Calculated properties

We ran HSE06+D3 on fluorite-type SrCl2 (#225) and found that its ρ is 3.108 g cm⁻³, its average nearest-neighbor distance is 3.019 Å, its length of lattice vector a is 6.971 Å and its shortest Sr nearest-neighbor distance is 3.019 Å. Experimentally, SrCl2 (Fm-3m) has a density of 3.052 g/cm³ (fluorite, 300 K, X-ray) and a = 6.98 Å (C1 (fluorite or antifluorite type)).

When AlBiS (#62) is calculated with r²SCAN, the DOS within ~0.4 eV of EF is 0.209 states/eV per atom.

We ran GGA-PBEsol on MoCo4Al5 (#123) (+1.2% biaxial strain in the (001) plane) and found that its DOS within ~0.2 eV of EF is 0.669 states/eV per atom, its strain energy is 2.946 meV/atom and its average in-plane stress (tensile positive) is 3.351 GPa.

We ran r2SCAN+rVV10 on Ti2TeSe6 (C2/m) and found that its E_form is -0.85 eV per atom.

We ran LDA+U on Sr2FeWO6 (#225) and found that its net magnetization is 0.40 Bohr magnetons per atom.

When VFe8 (#139) (-0.75% biaxial strain in the (001) plane) is calculated with r²SCAN (remark: doubtful), the net magnetization is 1.92 Bohr magnetons per atom.

We ran r²SCAN on ZrMnO4 (P21/c) (at 6 GPa) and found that its net magnetization is 0.00 Bohr magnetons per atom.

When Ta3Nb2Ru3 (#65) is calculated with GGA-PBEsol, the DOS within ~0.2 eV of EF is 0.698 states/eV per atom.

We ran GGA-PBEsol on HfZrGe2O8 (#6) and found that its mean atomic volume is 11.3 Å^3/atom.

When V2Mn (#139) is calculated with MACE-MPA-0 (machine-learned potential), the isotropic shear modulus μ (Hill approximation) is 100.3 GPa, the aggregate Young's modulus Y (VRH) is 262.2 GPa, the elastic tensor component C11 is 406.9 GPa, the elastic tensor component C12 is 146.8 GPa, the elastic tensor component C13 is 135.4 GPa and the elastic tensor component C33 is 388.9 GPa.

When CoAu2CuSn4 (#156) is calculated with AM05, the DOS within ~0.2 eV of EF is 0.442 states/eV per atom.

We ran r2SCAN+rVV10 on C19Cr2Fe3O19Sb2 (#2) (-1% uniaxial strain along [010]) and found that its strain energy is 0.079 meV/atom and its uniaxial stress σ (positive in tension) is -0.243 GPa.

When Co6Al5Ga3 (Pm) (Pm order with 58% unlike pairs) is calculated with PET-OMat-S (machine-learned potential), the configurational energy relative to the ordered Pm structure containing 75% unlike pairs is 2.014 meV/atom.

When Cu3IrIn8 (#221) (at 3 GPa) is calculated with HSE, the mean atomic volume is 20.5 Å^3/atom.

We ran HSE on Cs2MnF4 (I4/mmm) (remark: not the ground state) and found that its computed band-gap energy is 4.49 eV.

When NiAs-type ZrTe is calculated with GGA-PBEsol, the mean atomic volume is 23.2 Å^3/atom. Measurements on it find a volume of 22.49 Å³/atom (diffraction).

We ran PET-OMat-S (machine-learned potential) on ordered Sr0.5Ca1.5Ge3 (#6) and found that its lowest optical-branch frequency at the BZ center (negative for an imaginary mode) is 26.24 cm-1.

We ran PBEsol+DMFT on IrCo6Ni5 (#65) (+4.5% uniaxial strain along [001]) and found that its largest long-lived d-shell local moment in the paramagnetic state is 1.200 μB, its largest instantaneous d-shell moment m_inst is 1.740 μB and its mass enhancement m*/m is 2.901.

When K2CrSe2 (#72) is calculated with GGA-PBEsol (remark: not the ground state), the lowest optical-branch frequency at the BZ center (negative for an imaginary mode) is -63.76 cm-1.

When Y3HfN4 (Cmmm) is calculated with GGA-PBEsol, the DOS within ~0.2 eV of EF is 0.139 states/eV per atom.

When ordered Ga0.25Al0.75P (#38) is calculated with GGA-PBEsol, the computed band-gap energy is 1.45 eV.

When Pb3Sn3S4Se2 (#156) (-2% uniaxial strain along [11-20]) is calculated with r²SCAN, the uniaxial stress σ (positive in tension) is -1.046 GPa.

When Hf3Ga2 (P4/mbm) (+2% biaxial strain in the (001) plane) is calculated with mBEEF, the DOS within ~0.2 eV of EF is 0.906 states/eV per atom and the average in-plane stress (tensile positive) is 0.319 GPa.

We ran r²SCAN on YRu4Si6 (#121) (-3% uniaxial strain along [110]) and found that its mean atomic volume is 15.9 Å^3/atom.